Simulation summary

With DFT-PBEsol, we obtain for titanium(IV) oxide (space group Fd-3m) ((001) biaxial strain, ε = +3%) a volume of 24.4 Å³ per atom. Experimentally, unstrained TiO2 (P42/mnm) has a volume of 10.41 Å³/atom (diffraction).

With PET-MAD-S 1.6 (machine-learned potential), we obtain for C2NbTi (space group P4/mmm) a volume of 10.8 Å³ per atom.

Calculations on ordered Al0.5In0.5N (space group Cm) with PET-MAD-S 1.6 (machine-learned potential) yield a volume of 12.8 Å³ per atom.

Calculations on BaCCo2N (space group Fmmm) ((001) biaxial strain, ε = -1.5%) with DFT-PBEsol yield a volume of 16.3 Å³ per atom.

Calculations on ordered Sn0.5Ge0.5 (space group C2/m) ((010) biaxial strain, ε = +3%) with DFT-PBEsol yield a volume of 22.8 Å³ per atom.

Calculations on CSi3 (space group P-4m2) with DFT-PBE yield a volume of 14.9 Å³ per atom.

Calculations on B20 ruthenium monosilicide with DFT-PBE yield a volume of 13.3 Å³ per atom.

With DFT-PBEsol, we obtain for Br2CsF (space group P4/mmm) a volume of 32.5 Å³ per atom.

Calculations on bcc elemental iron (space group Im-3m) with DFT-r2SCAN yield a volume of 11.8 Å³ per atom. In the lab, it shows a volume of 11.78 Å³/atom (298 K, diffraction).

With MACE-MPA-0 (machine-learned potential), we obtain for HfN6Ru5 (space group P-6m2) (remark: doubtful: it relaxed to a cell whose proportions differ from the given one's by over 8%) a volume of 12.8 Å³ per atom.

With rev-vdW-DF2, we obtain for ClMn2P (space group P4mm) a volume of 19.1 Å³ per atom.

With DFT-PBE, we obtain for GeHfO7Sc2 (space group Cm) ((001) biaxial strain, ε = -1%) a volume of 13.7 Å³ per atom.

With DFT (LDA), we obtain for AlAuTe2 (space group P-3m1) a volume of 23.3 Å³ per atom.

With DFT-PBE, we obtain for ordered Cd0.2Zn0.8O (space group Imm2) a volume of 13.0 Å³ per atom.

With rigid-ion Morse (force field), we obtain for hexagonal gadolinium sesquioxide (space group P-3m1) a volume of 14.9 Å³ per atom. Experiment gives Gd2O3 (Ia-3) a volume of 15.70 Å³/atom (diffraction).

Calculations on Al3AsP2 (space group P3m1) with revPBE+D3(BJ) yield a volume of 20.8 Å³ per atom.

With SevenNet-l3i5 (machine-learned potential), we obtain for CoNi2Pt (space group P2/m) a volume of 12.2 Å³ per atom.

Calculations on ordered Ta0.5Nb0.5P (space group Imm2) (Imm2 configuration, 17% heteroatomic pairs) with DFT-r2SCAN yield a volume of 15.8 Å³ per atom.

Calculations on wurtzite GaP (space group P63mc) with PET-OMAD-S (machine-learned potential) yield a volume of 20.1 Å³ per atom. When GaP (F-43m) is measured, the volume is 20.24 Å³/atom (diffraction).

With DFT-PBE, we obtain for HfPtS2Te2 (space group Cm) a volume of 25.7 Å³ per atom.

With SevenNet-0 (machine-learned potential), we obtain for InBNAs (space group R3m) (at 2 GPa) a volume of 14.6 Å³ per atom.

With Stillinger-Weber (force field), we obtain for 6H-ZnS (space group P63mc) (-0.8% biaxial strain in the (0001) plane) a volume of 19.6 Å³ per atom. Experiment gives unstrained ZnS (16-layer polytype, P63mc) a volume of 19.78 Å³/atom (diffraction).

Calculations on Nb2O6PbSr (space group P4/mmm) (-1% [001] uniaxial strain) with DFT-PBE yield a volume of 13.4 Å³ per atom.

With DFT-PBEsol, we obtain for BrCsI2Sn perovskite (space group P4/mmm) ((001) biaxial strain, ε = +1.5%) a volume of 45.1 Å³ per atom.